compound & symmetry & system & method & remark & volume per atom [Å3/atom] & experimental value \\
\hline
HfTiO4 & P-4m2 & - & DFT (PBE) & - & 11 & - \\
PtAgCuAl & No. 47 & - & EAM (force field) & doubtful: it relaxed to a cell whose proportions differ from the given one's by over 8% & 15 & - \\
Au$_3$Ag$_3$In$_2$ & No. 187 & - & PET-OMat-S (machine-learned potential) & - & 19 & - \\
Y$_3$BiO$_4$Se$_2$ & No. 38 & - & r2SCAN meta-GGA & - & 18 & - \\
Mg$_3$Ag$_{13}$ & No. 99 & (001)-plane biaxial strain: -2% & PET-OMAD-S (machine-learned potential) & - & 17 & - \\
PbCd2F6 & I4/mmm & +3% biaxial strain in the (001) plane & DFT (PBEsol) & - & 15 & - \\
NbPtTe$_4$ & No. 10 & - & r2SCAN+rVV10 & - & 27 & - \\
BaSrZrNbO$_6$ & No. 216 & (110)-plane biaxial strain: +1.6% & DFT (PBEsol) & - & 14 & - \\
ordered Cd$_{0.5}$Zn$_{0.5}$Se & No. 160 & - & r2SCAN+D3(BJ)-ATM & - & 25 & - \\
LaRu3Si2 & P6/mmm & +3% biaxial strain in the (0001) plane & DFT (PBEsol) & - & 16 & unstrained LaRu3Si2 (P63/m): volume = 16.55 Å³/atom (diffraction) \\
Pb$_3$HfTi$_2$O$_9$ & No. 65 & at 6 GPa & r2SCAN meta-GGA & - & 12 & - \\
Co$_4$GeBi & No. 187 & - & DFT (PBE) & - & 13 & - \\
Ba$_2$CuSe$_3$ & No. 174 & at 3 GPa & DFT (PBEsol) & - & 35 & - \\
ordered Cs$_2$Na$_{0.5}$Li$_{0.5}$SbCl$_6$ & No. 139 & uniaxial [001] strain of -1% & DFT (PBEsol) & - & 30 & - \\
beta-Cu$_2$P$_2$O$_7$ & No. 12 & (100)-plane biaxial strain: +1% & DFT (PBEsol) & not the ground state & 11 & unstrained Cu2P2O7 (C2/m): volume = 10.91 Å³/atom (diffraction) \\
ZrS & P63/mmc & - & r2SCAN meta-GGA & - & 18 & ZrS (P4/nmm): volume = 19.88 Å³/atom (diffraction) \\
ZrVF$_6$ & No. 139 & - & DFT (PBEsol) & - & 16 & ZrVF6 (Fm-3m): volume = 16.74 Å³/atom (diffraction) \\
In$_2$GaN$_3$ & No. 156 & - & DFT (PBEsol) & - & 14 & - \\
GeSiCSn & No. 156 & uniaxial [11$\bar{2}$0] strain of -1.6% & PET-OMat-S (machine-learned potential) & - & 19 & - \\
Ca2P & R-3m & -0.5% biaxial strain in the (0001) plane & PBE+D3(BJ) & - & 33 & - \\
MnP-type PdGe & Pnma & - & DFT (PBEsol) & - & 16 & volume = 15.75 Å³/atom (diffraction) \\
Te$_2$SeO$_9$ & No. 164 & - & PET-OMat-S (machine-learned potential) & - & 13 & - \\
ZrO$_2$ & No. 29 & - & DFT (PBEsol) & - & 11 & volume = 11.28 Å³/atom (diffraction) \\
Mg$_2$ZnO$_3$ & No. 12 & (001)-plane biaxial strain: +1.5% & DFT (PBE) & - & 10 & - \\